DFT results

Formula & Space group & Case & lab value & Functional & Remark & Result \\
\hline
γ-phosphorus(V) nitride & - & uniaxially strained by -2.4% along [001] & P3N5 (Imm2): a = 2.613, b = 12.872, c = 4.4 Å (diffraction, on the paper's own axes); unstrained P3N5 (γ, Imm2): density = 3.65 g/cm³ & DFT-PBEsol & - & cell length a 2.620 Å; lattice constant b 12.95 Å; length of lattice vector c 4.304 Å; ρ$_{calc}$ 3.705 g cm⁻³; average nearest-neighbor distance 1.664 Å; minimum first-shell distance around N 1.582 Å \\
SnGePb6 & P-42m & - & - & DFT-r2SCAN & - & atomic volume 38.5 Å³ per atom \\
ordered NaBr$_{0.75}$Cl$_{0.25}$ & Pm$\bar{3}$m, #221 & -1% (001) biaxial strain & - & optB88-vdW & - & hole effective mass (harmonic mean over directions) 1.048 m_0; strain energy E$_s$ 1.029 meV per atom; mean in-plane stress (negative in compression) -0.586 GPa \\
TiSiC2 & P-6m2 & - & - & rev-vdW-DF2 & - & bulk modulus 163 GPa \\
Cd1 O4 Sn2 Zn1 & P4mm, #99 & - & - & DFT-PBEsol & - & electron effective mass m* 0.24 m_0 \\
Ti$_3$C$_2$Ge MAX phase & - & -0.75% (0001) biaxial strain & - & DFT-PBEsol & - & lowest zone-center optical phonon frequency (negative if imaginary) 86.45 cm^-1 \\
Au1 Na1 Te1 & P4/nmm, #129 & - & - & DFT-PBE & without LO-TO splitting & highest phonon wavenumber at q = 0 (without LO–TO splitting) 144 cm^-1 \\
Bi1 Hf2 K1 O6 & C2/m, #12 & - & - & HSE06@PBE & - & calculated band gap 4.12 eV \\
hafnium indium carbide MAX phase & - & - & - & DFT-PBEsol & doubtful: it includes the strain energy of another functional's geometry & formation energy from the elements -0.77 eV per atom \\
manganese dichloride & - & freestanding sheet & - & PET-OMat-S (machine-learned potential) & not the ground state & formation energy from the elements -1.29 eV per atom \\
As2 Ca1 Cd2 & P$\bar{3}$m1, #164 & +3% (0001) biaxial strain & - & MACE-MPA-0 (machine-learned potential) & - & lowest zone-center optical phonon frequency (negative if imaginary) 57.57 cm^-1 \\
As1 Mn3 P2 Pd3 & P$\bar{6}$2m, #189 & in the unit cell of Mn$_3$Ni$_3$AsP$_2$ & - & DFT-PBE & - & average nearest-neighbor distance 2.289 Å; Pd-site bond length averaged over the 12 nearest neighbours 2.587 Å \\